DFT results

According to evGW0@r2SCAN, Rb2K2HgP2 (space group R-3m) has a calculated widest DOS gap near the Fermi level E_F of 1.895 eV and a calculated occupied-unoccupied gap of 1.895 eV.
According to LDA, the (010) face of monoclinic Ga2SSeTe (space group Cm) (9.7 Å thick film) has a calculated minimum direct band gap of 1.558 eV.
According to EAM (force field), the (100) face of tetragonal MoPt3 (space group I4/mmm) (5.8 Å thick film) has a surface formation energy of 2.16 J m⁻².
At the r²SCAN level, cubic ordered Hf0.5Zr0.5Ir2 (space group F-43m) shows a ρ of 17.24 g/cc, a mean nearest-neighbour (NN) spacing of 2.753 angstrom, a lattice parameter a of 7.369 angstrom and an average nearest-neighbor distance around Ir (CN = 6) of 2.605 angstrom.
At the r2SCAN+rVV10 level, Hf-site Sc in rhombohedral HfTiSnS6 (space group R3) (site fraction 1/4) shows a calculated widest DOS gap near the Fermi level E_F of 0.503 eV and a calculated occupied-unoccupied gap of 0.000 eV.
According to PBEsol, orthorhombic CoNi2Cu4 (space group Immm) has a lattice parameter a of 2.468 angstrom, a length of lattice vector b of 3.577 angstrom, a c-axis lattice parameter of 17.27 angstrom, a ρ of 9.378 g/cc, a mean nearest-neighbour (NN) spacing of 2.451 angstrom and an average nearest-neighbor distance around Ni (CN = 12) of 2.488 angstrom.
At the r²SCAN level, cubic Cs2LiAlH6 (space group Fm-3m) shows a volume per atom of 15.1 Å³/atom.
According to r²SCAN, monoclinic Sr4AsP3F4 (space group Cm) has a mean density of states in a window of roughly ±0.4 eV centred on E_F of 0.150 states/eV per atom and a ΔE_mix vs. Cmcm SrAsF and Cmcm SrPF of 2.503 meV/atom.
At the PBEsol level, the (001) face of monoclinic SrZrO3 (space group C2/c) (8.3 Å thick film) shows an ionisation energy of 5.91 eV.
According to r2SCAN+SOC, a neutral vacant W site (site 3 of 3) in hexagonal VW5N6 (space group P-6m2) (relative to the pure elements, supercell of 48 atoms) (remark: doubtful: it includes the strain energy of another functional's geometry) has a defect formation enthalpy ΔH_f of -1.40 eV.
At the LDA level, orthorhombic ordered In0.5Ga0.5Se (space group Pmm2) (remark: doubtful: it includes the strain energy of another functional's geometry) shows a ΔH_f of -0.50 eV/atom.
At the PBEsol level, the (010) face of orthorhombic Ca2MgPd2 (space group Immm) (11.7 Å thick film) shows a mean density of states in a window of roughly ±0.2 eV centred on E_F of 0.511 states/eV per atom.
According to r²SCAN, rhombohedral SrUO4 has a volume per atom of 13.7 Å³/atom.
At the HSE06 level, the (100) surface of CaPdCuGa2 (space group I-4m2) (4.2 Å film) (remark: doubtful: it includes the strain energy of another functional's geometry) shows a surface formation energy of 0.96 J m⁻².
At the r²SCAN level, La-site Zr in monoclinic Na2LaBiTe4 (space group P2/m) (site fraction 1/4) shows an energy of substitution of 2.49 eV.
According to HSE06, P substituting for N (site 3 of 6) in ZrTiN2 (space group P4mm) (1 in 24) has a mean density of states in a window of roughly ±0.4 eV centred on E_F of 0.326 states/eV per atom.
At the r²SCAN level, TaMn2Ge (space group P4/mmm) shows an incompressibility of 147 GPa.
At the r2SCAN+SOC level, the (100) surface of TaPd2Cu (space group I4/mmm) (3.8 Å film) shows a surface formation energy of 2.25 J m⁻².
At the PET-OMAD-S (machine-learned potential) level, rhombohedral Pt2AuCu (space group R-3m) shows a Voigt–Reuss–Hill shear modulus of 56.03 GPa, a Young's modulus E in the Hill approximation of 154.3 GPa, a second-order elastic constant C11 of 343.2 GPa, a second-order elastic constant C12 of 172.4 GPa, a second-order elastic constant C13 of 147.1 GPa and a second-order elastic constant C33 of 283.4 GPa.
At the AM05 level, P-site Cl in tetragonal MgPt5P (space group P4/mmm) (site fraction 1/4) shows a mean density of states in a window of roughly ±0.4 eV centred on E_F of 0.457 states/eV per atom.
According to PBEsol, brownmillerite Sr2MnGaO5 has a mean density of states in a window of roughly ±0.4 eV centred on E_F of 0.079 states/eV per atom, a spin polarization around the Fermi energy of 98.74 % and a largest single-site spin moment (m_max) of 3.319 μB. When Sr2MnGaO5 (Ima2) is measured, the ordered moment is 3.16 μB (for Mn, neutron powder diffraction).
According to r2SCAN+SOC, a neutral He interstitial defect in trigonal RbGeO6I (space group P312) (relative to the pure elements, supercell of 27 atoms) has a defect formation enthalpy ΔH_f of 0.09 eV.
According to vdW-DF, Cr-site Mn in monoclinic HCrO2 (space group Pc) (site fraction 1/12) has a total spin moment per cell of 1 μB and a largest single-site spin moment (m_max) of 3.534 μB.
At the PBEsol level, the (010) face of monoclinic MgZn2O3 (space group Cc) (4.8 Å thick film) shows an ionisation energy of 5.42 eV.
According to WC, zircon-type ZrSiO4 has a calculated widest DOS gap near the Fermi level E_F of 4.614 eV and a calculated occupied-unoccupied gap of 4.614 eV. As measured, it has a band gap of 6.5 eV (body-centred tetragonal, approximate).
According to HSE06, orthorhombic BaIr2In5 (space group Immm) has a mean density of states in a window of roughly ±0.2 eV centred on E_F of 0.423 states/eV per atom.
At the PBEsol level, SrSbAsO6 (space group P312) shows a lowest optical phonon frequency at Γ (imaginary shown as negative) of 125.1 cm-1.
At the PBEsol level, orthorhombic InGa4P3As2 (space group Imm2) shows a ΔH_f of -0.32 eV/atom.
According to HSE06, Nb-site Ta in tetragonal Ba3Nb2S7 (space group I4/mmm) (site fraction 1/4) has a mean density of states in a window of roughly ±0.4 eV centred on E_F of 0.215 states/eV per atom.
According to PBEsol, tetragonal HfCoSi (space group I4/mmm) has a ΔH_f of -0.85 eV/atom.
According to r²SCAN, the (100) face of D022-TiNi3 (3.5 Å thick film) has a mean nearest-neighbour (NN) spacing of 2.400 angstrom, a film thickness t from the outermost nuclear positions of 1.816 angstrom and a smallest interatomic separation of 2.394 angstrom.
According to BEEF-vdW, a neutral B interstitial defect in monoclinic TiNiSi4 (space group C2/m) (relative to the pure elements, supercell of 36 atoms) (remark: doubtful: it includes the strain energy of another functional's geometry) has a defect formation enthalpy ΔH_f of 0.62 eV.